Simulation summary

rhombohedral germanium carbide (space group R-3m, No. 166) / HSE06@PBE / calculated smallest direct gap 2.650 eV
3R-RhCuO2, (0001)-plane biaxial strain: +0.8% / HSE06 hybrid DFT / calculated smallest direct gap 3.047 eV
orthorhombic SnSiO4 (space group Cmmm, No. 65), keeping the SnGeO4 lattice / HSE06@PBE / calculated smallest direct gap 2.936 eV
zinc-blende boron nitride / revPBE+D3(BJ) / calculated smallest direct gap 8.878 eV [expt.: BN (hexagonal (layered), P63/mmc): smallest direct gap 6.42 eV (film, 300 K, photocurrent excitation spectroscopy)]